Simulation summary

Compound, Space group, Case, Theory, Remark, Result, observed
NbOI₃, C2, -, r2SCAN+rVV10, -, a 14.59 Å; lattice parameter b 3.928 Å; lattice constant c 12.61 Å, "a = 14.624, b = 3.991, c = 12.602 Å (X-ray diffraction, on the paper's own axes)"
Sr₃CaRu₂O₉, P2₁/c, -, r²SCAN, not the ground state, a 14.03 Å; lattice parameter b 5.720 Å; lattice constant c 9.870 Å; β (conventional cell) 90.02 deg, "a = 17.154, b = 5.689, c = 9.863 Å (powder, diffraction, on the paper's own axes)"
Ag₃NO₃Se, R3c, "Bi on the Ag site (BiAg), 1 in 12", r²SCAN, -, a 8.592 Å; lattice constant c 11.56 Å; avg. dopant–NN distance (2 neighbors) 2.436 Å; change in cell volume per atom 2.914 %, -
HfZr₂Ti₄N₇, R3m, -, r²SCAN, -, a 3.109 Å; lattice constant c 52.94 Å, -
Ag3Cu2Al3, R3m, -, r²SCAN, -, a 2.846 Å; lattice constant c 52.53 Å, -
Ga₆AsSb₅, R3, "Al on the Ga site (AlGa) (site 4 of 4), 1 in 12", r²SCAN, -, a 7.394 Å; lattice constant c 21.13 Å; avg. dopant–NN distance (4 neighbors) 2.649 Å; change in cell volume per atom 0.227 %, -
Hf₂ZrNbN₄, Pmm2, "Ru on the Nb site (RuNb), 1 in 4", r²SCAN, -, a 3.202 Å; lattice parameter b 4.487 Å; lattice constant c 6.500 Å; avg. dopant–NN distance (6 neighbors) 2.367 Å; change in cell volume per atom 1.217 %, -
HgMnO₃, R-3, -, r²SCAN, -, a 5.138 Å; lattice constant c 15.46 Å, -